First-principles data

In the lab, MoN (P63mc) shows a shear modulus of 190 GPa (ultrasonic sound velocities).
Q: What does PET-OMat-S (machine-learned potential) give for NiAs-type molybdenum mononitride?
A: The G_VRH is 133.7 GPa, the aggregate Young's modulus Y (VRH) is 352.5 GPa, the elastic stiffness coefficient c11 is 495.7 GPa, the elastic stiffness coefficient c12 is 234.4 GPa, the elastic stiffness coefficient c13 is 233.2 GPa and the elastic stiffness coefficient c33 is 522.6 GPa.

Task: estimate the MACE-MPA-0 (machine-learned potential) result for Ir₃Pt (space group #221) (on the lattice of Ni3Pt).
Answer: G_VRH 378.6 GPa, aggregate Young's modulus Y (VRH) 996.3 GPa, elastic stiffness coefficient c11 1306 GPa, elastic stiffness coefficient c12 699.9 GPa, elastic stiffness coefficient c44 439.1 GPa and ν_H 0.316

Q: What does PET-MAD-S 1.6 (machine-learned potential) give for HfTiN2 (space group P-6m2)?
A: The G_VRH is 188.9 GPa, the aggregate Young's modulus Y (VRH) is 446.8 GPa, the elastic stiffness coefficient c11 is 511.7 GPa, the elastic stiffness coefficient c12 is 104.0 GPa, the elastic stiffness coefficient c13 is 76.31 GPa and the elastic stiffness coefficient c33 is 574.5 GPa.

Q: What does MACE-MPA-0 (machine-learned potential) give for SSe₃Zr₂ (space group #5)?
A: The G_VRH is 3.33 GPa, the aggregate Young's modulus Y (VRH) is 7.96 GPa, the ν_H is 0.195, the polycrystalline P-wave velocity is 1.572 km s⁻¹, the transverse elastic wave velocity in the polycrystal is 0.968 km s⁻¹ and the Debye temperature Θ_D from the average sound velocity is 97.07 K.